DFT results

With vdW-DF3-opt1, we obtain for CrAl4 (space group Im-3m) an atomic volume of 18.0 Å3/atom.
Calculations on wurtzite gallium(III) nitride with PET-MAD-S 1.6 (machine-learned potential) yield an atomic volume of 11.4 Å3/atom. In the lab, it shows a volume of 11.52 Å³/atom (diffraction).
Calculations on HfZr2Pd (space group P4/mmm) with BEEF-vdW yield an atomic volume of 20.8 Å3/atom.
Calculations on ordered K0.2Na0.8Br (space group R-3m) with HSE yield an atomic volume of 28.7 Å3/atom.
With r²SCAN, we obtain for stannite-type HgCu2GeS4 (+1% equibiaxial strain in (110)) an atomic volume of 20.1 Å3/atom. In the lab, unstrained HgCu2GeS4 (I-42m) shows a volume of 19.84 Å³/atom (diffraction).
With rigid-ion Morse (force field), we obtain for rock-salt CaO (space group Fm-3m) (-1.6% uniaxial strain along [110]) an atomic volume of 13.5 Å3/atom. In the lab, unstrained CaO (Fm-3m) shows a volume of 13.92 Å³/atom (298 K, diffraction).
With r²SCAN, we obtain for Hg6MgTe7 (space group R3m) (uniaxially strained by +1.6% along [0001]) an atomic volume of 35.5 Å3/atom.
Calculations on GaY (space group Cmcm) with r²SCAN yield an atomic volume of 23.9 Å3/atom. As measured, it has a volume of 23.79 Å³/atom (diffraction).
Calculations on LiInO2 (lithium indate) (space group I4_1/amd) with PET-OMat-S (machine-learned potential) yield an atomic volume of 11.4 Å3/atom.
Calculations on In2SiSTe2 (space group P3m1) with AM05 yield an atomic volume of 25.2 Å3/atom.
With PET-OMat-S (machine-learned potential), we obtain for omega-phase niobium metal an atomic volume of 18.7 Å3/atom. When Nb (Im-3m) is measured, the volume is 18.56 Å³/atom (diffraction).
With r²SCAN, we obtain for Ra2AsI (space group R-3m) (-1% uniaxial strain along [11-20]) an atomic volume of 46.0 Å3/atom.
With HISS, we obtain for SnCo2Zr (space group I4/mmm) an atomic volume of 15.7 Å3/atom. In experiments on SnCo2Zr (Fm-3m), the volume is 15.13 Å³/atom (diffraction).
Calculations on In3NPAs (space group P3m1) with r²SCAN yield an atomic volume of 23.0 Å3/atom.
With r²SCAN, we obtain for beta-hafnium molybdate (space group C2/c) (+2% equibiaxial strain in (001)) an atomic volume of 13.2 Å3/atom.
With PET-OMAD-S (machine-learned potential), we obtain for Cd4HgSSe4 (space group Imm2) an atomic volume of 27.6 Å3/atom.